DFT results

Cu2ReO5 [P-1]
functional: r²SCAN
density: 6.07 g/cm³
cohesive energy: 4.89 eV/atom
states at Fermi level: 0.214 per eV per atom

Nb20WO53 [P4/m]
functional: r²SCAN
volume: 15.4 Å³/atom

Pt8Ge5As3S8 [P1], (001) surface
functional: the study of adsorption in HSE06 (starting from r2SCAN's structures)
remark: on one of two sides that nearly tie
adsorption energy of H by HSE06: -0.32 eV
adsorption energy of S by HSE06: 0.89 eV
adsorption energy of H less that of S by HSE06: -1.21 eV

RbHfAsS [P21/m]
functional: r²SCAN
density: 6.00 g/cm³
cohesive energy: 4.56 eV/atom

Zn4TeSe2S [I-42m]
functional: HSE06
volume: 23.6 Å³/atom

TlRh2O4 [R-3m]
functional: r²SCAN
density: 7.51 g/cm³
energy above competing phases: 11 meV/atom
cohesive energy: 4.36 eV/atom
states at Fermi level: 0.39 per eV per atom

Y2O2(O2) [C2/m]
functional: HSE06
calculated band gap: 5.80 eV

Ba6P2S3 [P-3m1]
functional: r2SCAN+rVV10
volume: 34.4 Å³/atom

NbMoO4 [P2/c]
functional: r²SCAN
net magnetic moment: 0.00 μB/atom

Sc6Cu2O [P21/c], (10-2) surface
functional: r2SCAN+rVV10
surface energy: 1.84 J/m2

CuGe2P3 [Cc], (101) surface
functional: r²SCAN
surface energy: 0.89 J/m2

HgO [Pnma]
functional: HSE06
volume: 18.0 Å³/atom
experiment: volume = 16.07 Å³/atom (diffraction)

IrInSn [F-43m]
functional: r2SCAN+rVV10
net magnetic moment: 0.00 μB/atom

Cr5Se8 [C2/m]
functional: r²SCAN
shear modulus: 27 GPa
Young's modulus: 66 GPa

Sc4C2SbH2 [P63/mmc]
functional: r²SCAN
volume: 14.0 Å³/atom

Ni(IO3)2 [P3]
functional: r2SCAN+U
net magnetic moment: 0.00 μB/atom

Sr2CaWO6 [P21/c], (112) surface
functional: r²SCAN
surface energy: 1.17 J/m2

Ba7Ca8GeO16 [Pmn21]
functional: r2SCAN0
density: 4.80 g/cm³
energy above competing phases: 108 meV/atom

LaYAl2O6 [Pmc21], (211) surface
functional: r²SCAN
surface energy: 1.55 J/m2

OsGe2 [C2/m]
functional: LDA
net magnetic moment: 0.00 μB/atom

Ta2Ga5Al [P21]
functional: r²SCAN
volume: 15.6 Å³/atom

apatite-type Sr5CuV3O13 [P63/m]
functional: r²SCAN
net magnetic moment: 0.00 μB/atom

CrN2 [P63/mmc], (10-11) surface, ISPIN = 1
functional: r²SCAN
remark: may be polar
surface energy: 2.79 J/m2

FeSn(BO3)2 [R-3]
functional: r²SCAN
formation energy: -2.13 eV/atom